Simulation summary

With HSE06, we obtain for a freestanding sheet of arsenic tritelluride (uniaxial Δa/a$_0$ = -1.5%, with a the shortest lattice vector) a computed E$_g$^dir of 1.268 eV.
With PBE, we obtain for Ba3SrZr2Pb2O12 (I4mm) a computed E$_g$^dir of 0.722 eV.
Calculations on CsRbZrF6 (P-3m1) (-1.5% uniaxial strain along [1-100]) with HSE06@PBE yield a computed E$_g$^dir of 9.586 eV.
Calculations on orthorhombic ordered PbS$_{0.2}$Se$_{0.8}$ (Immm) (+3.6% strain along the [001] axis, no transverse cell relaxation) with r2SCAN yield a computed E$_g$^dir of 0.726 eV.
With GW (G0W0@LDA), we obtain for K2NaCl3 (P-3m1) (+1.5% biaxial strain in the (0001) plane) a computed E$_g$^dir of 7.951 eV.
Calculations on a freestanding sheet of ordered Ge$_{0.5}$Sn$_{0.5}$S$_2$ (same cell size and shape as GeSnSe$_4$) with PBE yield a computed E$_g$^dir of 1.161 eV.
With GW (G0W0@PBE), we obtain for tetragonal lanthanum tantalate (P$\bar{4}$m2) (same cell size and shape as YTaO$_4$) a computed E$_g$^dir of 3.116 eV.
Calculations on rhombohedral lithium cadmium zinc phosphide Li$_2$CdZnP$_2$ (R3m) with r2SCAN yield a computed E$_g$^dir of 1.356 eV.
Calculations on monoclinic scandium aluminum gallium nitride Sc$_2$AlGa$_3$N$_6$ (Cm) (at 3 GPa) with HSEsol yield a computed E$_g$^dir of 2.961 eV.
Calculations on cadmium telluride (+1% strain along the [111] axis, no transverse cell relaxation) with r²SCAN+D3(BJ) yield a computed E$_g$^dir of 1.188 eV. In the lab, unstrained CdTe (zincblende, F-43m) shows a band gap of 1.56 eV (300 K).
Calculations on tetragonal ordered Mg$_{0.25}$Zn$_{0.75}$Te (I$\bar{4}$2m) with PBE+D3(BJ) yield a computed E$_g$^dir of 1.526 eV. Measurements on Mg0.25Zn0.75Te (alloy, F-43m) find a band gap of 2.4 eV (UV-vis-NIR transmittance).
Calculations on a freestanding sheet of MoSeTe with HSE06 yield a computed E$_g$^dir of 1.806 eV.
Calculations on trigonal ordered SnS$_{1.5}$Se$_{0.5}$ (P3m1) (under biaxial strain of -1% in the (0001) plane) with PBEsol+D3(BJ) yield a computed E$_g$^dir of 0.891 eV.
With HSE06, we obtain for monoclinic scandium indium aluminum nitride ScInAl$_2$N$_4$ (P2/m) a computed E$_g$^dir of 3.210 eV.
With GW (G0W0@PBE), we obtain for hexagonal carbon dioxide (P6$_2$22) a computed E$_g$^dir of 9.406 eV.
Calculations on tetragonal barium scandium tantalum oxide Ba$_2$ScTaO$_6$ (P4/mmm) (same cell size and shape as Ba$_2$AlTaO$_6$) with PBE yield a computed E$_g$^dir of 1.065 eV. When unstrained Ba2ScTaO6 (Fm-3m) is measured, the band gap is 4.66 eV (powder, diffuse reflectance).
Calculations on cubic ordered Mg$_{0.75}$Cd$_{0.25}$O (Pm$\bar{3}$m) (at 3 GPa) with LDA yield a computed E$_g$^dir of 3.206 eV.
Calculations on TiGeO4 (P-421m) with PBEsol yield a computed E$_g$^dir of 1.410 eV.
With PBE, we obtain for LaCuOS (P4/nmm) a computed E$_g$^dir of 1.692 eV. Experiment gives it a band gap of 3.1 eV.
Calculations on AlB3N4 (Pm) with HSE06@PBE yield a computed E$_g$^dir of 4.972 eV.
With GW (G0W0@PBEsol), we obtain for trigonal ScGe$_2$SbSe$_5$ (P3m1) a computed E$_g$^dir of 0.918 eV.
With LDA (VWN), we obtain for trigonal ordered Mg$_{0.75}$Zn$_{0.25}$O (P3m1) a computed E$_g$^dir of 2.188 eV.
Calculations on trigonal ordered In$_{0.5}$Ga$_{0.5}$N (P3m1) (under +1.2% shear between [0001] and [1$\bar{1}$00]) with PBEsol yield a computed E$_g$^dir of 0.298 eV. Experimentally, In0.5Ga0.5N (alloy, wurtzite, P63mc) has a band gap of 1.75 eV (film, 295 K, optical absorption).
With GW (G0W0@LDA), we obtain for rhombohedral potassium niobate (R3m) a computed E$_g$^dir of 4.514 eV.
Calculations on 4H-SiC (P63mc) (-2.4% biaxial strain in the (0001) plane, other dimensions held) with PBE0 yield a computed E$_g$^dir of 5.260 eV. In experiments on unstrained SiC (3C, F-43m), the smallest direct gap is 5.8 eV (X5v-X1c critical point transition, assigned with band calculation, reflectivity).
Calculations on cubic ordered HgSe$_{0.75}$S$_{0.25}$ (P$\bar{4}$3m) with PBEsol0 yield a computed E$_g$^dir of 0.551 eV.
With HSE03, we obtain for tetragonal PZO (P4mm) (same cell size and shape as PbTiO$_3$) a computed E$_g$^dir of 3.375 eV.
With PBEsol, we obtain for rhombohedral Zn$_2$GeHfO$_6$ (R3) (under biaxial strain of -0.8% in the (0001) plane) a computed E$_g$^dir of 3.014 eV.
With HSE06@PBE, we obtain for tetragonal magnesium zinc oxide MgZn$_5$O$_6$ (P$\bar{4}$m2) a computed E$_g$^dir of 2.641 eV.
Calculations on trigonal yttrium copper telluride YCuTe$_2$ (P3m1) (under biaxial strain of +2.4% in the (10$\bar{1}$0) plane) with WC yield a computed E$_g$^dir of 1.087 eV.
Calculations on monoclinic cadmium metastannate (C2/m) with LDA yield a computed E$_g$^dir of 0.654 eV. Experiment gives CdSnO3 (Pnma) a band gap of 3.0 eV (powder).
With revPBE+D3(BJ), we obtain for InAl2As3 (P3m1) (-2% biaxial strain in the (0001) plane) a computed E$_g$^dir of 1.037 eV.